{"formula": "LaMgSnI", "sg": "P-3m1", "xc": "r²SCAN+rVV10", "theoretical E_g (freestanding monolayer) [eV]": 0.87}
{"formula": "LaB₃O₆", "sg": "P6₃", "xc": "r2SCAN", "bulk elastic modulus [GPa]": 144}
{"formula": "Tl₂TeS₂", "sg": "Cmc2₁", "xc": "HSEsol", "magnetic moment [μB per atom]": 0.00}
{"formula": "Be₂V", "sg": "Fd3̄m", "xc": "r2SCAN", "bulk elastic modulus [GPa]": 167}
{"formula": "elpasolite NiNaRb₂F₆", "xc": "r²SCAN+U", "ρ [g/cm3]": 4.15}
{"formula": "NiSr₂TlO₅", "sg": "Ima2", "xc": "r²SCAN+U", "ρ [g/cm3]": 6.31}
{"formula": "BiPt₂La₂", "sg": "P4/mbm", "xc": "r2SCAN", "magnetic moment [μB per atom]": 0.00}
{"formula": "Mn₃Si", "sg": "P6₃/mmc", "xc": "PBE", "ρ [g/cm3]": 6.99, "energy relative to the most stable decomposition products [meV/atom]": 62, "energy of cohesion [eV atom⁻¹]": 4.31, "electronic DOS g(E_F) [per eV per atom]": 0.79, "measured": "Mn3Si (cubic, Fm-3m): density 6.6 g/cm³ (theoretical density)"}
{"formula": "Al₂Zr", "sg": "Fd3̄m", "xc": "r2SCAN", "ΔE_f [eV atom⁻¹]": -0.60, "measured": "Al2Zr (P63/mmc): formation enthalpy -147 kJ/mol, or -0.5079 eV/atom (298.15 K, value recommended from a review of earlier thermodynamic measurements)"}
{"formula": "CsCl-type CaTl", "sg": "Pm-3m", "xc": "r2SCAN", "magnetic moment [μB per atom]": 0.00}
{"formula": "FeUSi", "sg": "Pnma", "xc": "r2SCAN", "ρ [g/cm3]": 11.40, "energy relative to the most stable decomposition products [meV/atom]": 31, "energy of cohesion [eV atom⁻¹]": 5.27, "electronic DOS g(E_F) [per eV per atom]": 0.68}
{"formula": "GaCoCs₂O₄", "sg": "C2", "xc": "r²SCAN+U", "site magnetic moment (max.) [μ_B]": 2.74, "saturation magnetization [T]": 0.00, "min(E_non-FM) − E_FM [meV per magnetic atom]": -208}